* Mg2VO4 in Fd-3m, spins ferromagnetic: revPBE (remark: doubtful: the average over energy may be far from the value at the Fermi level itself, and can even change the other way) near-Fermi-level density of states (DOS, window half-width ≈ 0.4 eV) 0.367 states/eV per atom
* Au3In4Sn2 in P-3m1: LDA calculated band gap 0.00 eV
* Gd4Ni2Sn5 in C2/m: PBE+U magnetic moment 2.62 Bohr magnetons per atom
* HgZnTe2 in R3m: MACE-MPA-0 (machine-learned potential) atomic volume 33.3 A^3/atom
* WCr2B3 in Amm2: PET-OMat-S (machine-learned potential) atomic volume 9.2 A^3/atom
* PdCd3 in Pm-3m: PBEsol (remark: doubtful) ⟨vF⟩ 12.19 10⁵ m/s
* silica in P2_13: PBEsol (remark: without LO-TO splitting) highest phonon wavenumber at q = 0 (without LO–TO splitting) 1220 cm-1 [measured: SiO2 (rutile (stishovite), P42/mnm): highest zone-centre phonon = 967 cm⁻¹ (Raman scattering)]
* Ag4GeCS6 in Cm: r2SCAN atomic volume 22.5 A^3/atom
* Ta5W2C7 in R-3m, pressure: 5 GPa: PET-OMAD-S (machine-learned potential) atomic volume 10.6 A^3/atom
* Nb3WO8 in Cmmm, pressure: 6 GPa: PBEsol near-Fermi-level density of states (DOS, window half-width ≈ 0.4 eV) 0.449 states/eV per atom
* wurtzite aluminum antimonide, +1% (11-20) biaxial strain: GLLB-SC (remark: doubtful) electron band mass 0.17 mₑ [measured: unstrained AlSb (F-43m): electron mass = 0.3 m_e (optical)]
* TiTaW6 in Pmmm: PBEsol near-Fermi-level density of states (DOS, window half-width ≈ 0.2 eV) 0.492 states/eV per atom